- MgCsAs in C2/m: DFT (r2SCAN) atomic volume 34.6 Å³ per atom
- SnGeBi2Te5 in R3m, uniaxial strain ε = +2.4% along [1-100]: rVV10 atomic volume 35.0 Å³ per atom
- CsRbK2Cd4As4 in C2/m, +1.2% uniaxial strain along [001]: MACE-MPA-0 (machine-learned potential) atomic volume 33.1 Å³ per atom
- Cr2SrC2 in I4/mmm, +0.5% (001) biaxial strain: DFT (r2SCAN) atomic volume 14.6 Å³ per atom
- ordered Cd0.5Hg0.5S in P3m1: DFT (r2SCAN) atomic volume 25.7 Å³ per atom
- A15 Nb3Ge in Pm-3n, +0.75% uniaxial strain along [110]: DFT (r2SCAN) atomic volume 17.1 Å³ per atom; vs measured: unstrained Nb3Ge (Pm-3n): volume 17.25 Å³/atom (diffraction)
- CrZnP2O7 in P1: DFT-PBEsol atomic volume 11.4 Å³ per atom
- AlAgSe2 in P-4m2: DFT-PBEsol atomic volume 24.1 Å³ per atom; vs measured: AlAgSe2 (I-42d): volume 23.83 Å³/atom (diffraction)
- CdZnMg4Se6 in P1: optPBE-vdW atomic volume 26.9 Å³ per atom
- Tl3TeBr in C2/m, +1.5% (100) biaxial strain: hybrid DFT (HSE06) atomic volume 38.6 Å³ per atom
- HgCd2S3 in P3m1: PET-OMAD-S (machine-learned potential) atomic volume 24.9 Å³ per atom
- GaB2N2P in I-4m2, at 9 GPa: TM atomic volume 9.2 Å³ per atom